Task: estimate the DFT (PBEsol) result for SnTiCa$_{2}$O$_{6}$ in I4/m, tetragonal.
Answer: formation energy from the elements -2.78 eV atom⁻¹

Task: estimate the PET-OMat-S (machine-learned potential) result for L21 Co$_{2}$MnSi.
Answer: formation energy from the elements -0.45 eV atom⁻¹
In the lab, it shows a formation enthalpy of -169.6 kJ/mol (powder, 298 K, high-temperature direct synthesis calorimetry).